Computed values

[PBEsol] LiNbO3 [Pna2_1], under biaxial strain of +2.4% in the (001) plane: volume = 11 Å³ per atom; vs experiment: unstrained LiNbO3 (R3c): volume = 10.62 Å³/atom (293 K, diffraction)
[PBEsol] simple cubic Ge: volume = 19 Å³ per atom; vs experiment: Ge (Fd-3m): volume = 22.64 Å³/atom (298 K, diffraction)
[PET-OMat-S (machine-learned potential)] MgAl2CGe [P3m1], under an applied pressure of 4.5 GPa: volume = 15 Å³ per atom
[PBEsol] BaPbN2C2S2Cl2 [Pm]: volume = 21 Å³ per atom
[MS2] Al: volume = 16 Å³ per atom; vs experiment: volume = 16.60 Å³/atom (diffraction)
[LDA] ordered Hf0.25Zr0.75Se2 [P-3m1]: volume = 23 Å³ per atom
[PBE] xenotime YPO4 [I41/amd]: volume = 12 Å³ per atom; vs experiment: volume = 11.94 Å³/atom (diffraction)
[PET-MAD-S 1.6 (machine-learned potential)] AgCu2Sb [P3m1]: volume = 17 Å³ per atom
[PBE] ferroelectric LiTaO3 [R3c], +1% biaxial strain in the (0001) plane: volume = 11 Å³ per atom; vs experiment: unstrained LiTaO3 (R3c): volume = 10.57 Å³/atom (293 K, diffraction)
[PBEsol] ZrWO5 [Pm], under biaxial strain of -1% in the (001) plane: volume = 13 Å³ per atom
[PBE] TiTaSiGe [Pmmm], -2% uniaxial strain along [100]: volume = 16 Å³ per atom
[PET-OMat-S (machine-learned potential)] LiZn [P4/mmm] (remark: doubtful): volume = 15 Å³ per atom; vs experiment: LiZn (Fd-3m): volume = 15.14 Å³/atom (diffraction)
[MACE-MPA-0+D3(BJ) (machine-learned potential)] PtS2 [P-3m1], uniaxial strain ε = -0.5% along [11-20] (remark: doubtful: it relaxed to a cell whose proportions differ from the given one's by over 8%): volume = 18 Å³ per atom; vs experiment: unstrained PtS2 (P-3m1): volume = 18.26 Å³/atom (diffraction)
[PBEsol] Ta2O5 [Cmmm], -1.2% biaxial strain in the (001) plane: volume = 14 Å³ per atom; vs experiment: unstrained Ta2O5 (Pmmm): volume = 12.73 Å³/atom (diffraction)
[PBEsol] Sc2MnSiN4 [P-6m2]: volume = 11 Å³ per atom
[vdW-DF-cx] WReTe4 [P-6m2]: volume = 25 Å³ per atom
[PET-OMAD-S (machine-learned potential)] Te2MoO9 [P-3m1], at 6 GPa: volume = 14 Å³ per atom
[PBEsol] TiTaCo8Cu2 [R3m], uniaxial strain ε = -1% along [0001]: volume = 11 Å³ per atom
[LDA] WTe2 [R3m]: volume = 24 Å³ per atom
[PBE] InHgAsS3 [Cc], under biaxial strain of -0.75% in the (001) plane: volume = 26 Å³ per atom
[SevenNet-l3i5 (machine-learned potential)] RbCl [Pm-3m]: volume = 32 Å³ per atom; vs experiment: RbCl (Fm-3m): volume = 35.63 Å³/atom (diffraction)
[SevenNet-l3i5 (machine-learned potential)] TiBiFe2O6 [R3], under biaxial strain of +1.5% in the (0001) plane: volume = 12 Å³ per atom
[LDA] GaAs [I4mm], under an applied pressure of 1.5 GPa: volume = 19 Å³ per atom; vs experiment: GaAs (F-43m) at ambient pressure: volume = 22.59 Å³/atom (diffraction)
[LDA] MnCoSn [P6_3/mmc]: volume = 14 Å³ per atom